Computed values

According to HSEsol, CoSbS4 (C2/m) (on the lattice of CoAsS4) has a calculated smallest valence-to-conduction band gap at the same k-point of 1.790 eV.
According to LDA, alpha-AgGaO2 (R-3m) (at 10 GPa) has a calculated smallest valence-to-conduction band gap at the same k-point of 2.017 eV. When AgGaO2 (Pna21) at ambient pressure is measured, the band gap is 2.2 eV (powder).
At the DD-RSH-CAM level, trigonal RbGaGeBr6 (P312) shows a calculated smallest valence-to-conduction band gap at the same k-point of 4.354 eV.
At the rMGGAC level, wurtzite BeS shows a calculated smallest valence-to-conduction band gap at the same k-point of 6.064 eV.
According to GW (G₀W₀@r2SCAN), monoclinic In2C3N6 (C2/m) (uniaxial [100] strain of -1.5%) has a calculated smallest valence-to-conduction band gap at the same k-point of 3.373 eV.
At the r2SCAN+D3(BJ) level, rhombohedral CdPSe3 (R-3) shows a calculated smallest valence-to-conduction band gap at the same k-point of 1.979 eV.
At the PBEsol level, tetragonal Ag2CdZrS4 (I-42m) shows a calculated smallest valence-to-conduction band gap at the same k-point of 1.399 eV.
According to HSE06, orthorhombic Cu2In4BiSbTe4 (C222) has a calculated smallest valence-to-conduction band gap at the same k-point of 0.321 eV.
At the HSE06 level, MgZn2SSe2 (Imm2) shows a calculated smallest valence-to-conduction band gap at the same k-point of 2.900 eV.
According to HISS, hexagonal CdHOBr (P6_3mc) (biaxial ε∥ = +4.5%, (0001) plane) has a calculated smallest valence-to-conduction band gap at the same k-point of 3.550 eV.
According to DSH, rhombohedral BaGeF6 (R-3m) (constrained to the BaSiF6 lattice) has a calculated smallest valence-to-conduction band gap at the same k-point of 12.48 eV.
At the r2SCANh level, trigonal Cd2OS (P3m1) (pressure: 2 GPa) shows a calculated smallest valence-to-conduction band gap at the same k-point of 0.483 eV.
According to HSE06, rhombohedral Al6BAs7 (R3m) has a calculated smallest valence-to-conduction band gap at the same k-point of 1.042 eV and an orientationally averaged effective hole mass (harmonic average) of 0.257 m_e.
According to HSE06, tetragonal LuTaO4 (I-4m2) has a calculated smallest valence-to-conduction band gap at the same k-point of 4.579 eV.
According to HSE06, Cu2InScSe3S (P1) has a calculated smallest valence-to-conduction band gap at the same k-point of 2.010 eV.
At the DD-r2SCANH level, FrLuS2 (P63/mmc) shows a calculated smallest valence-to-conduction band gap at the same k-point of 4.003 eV.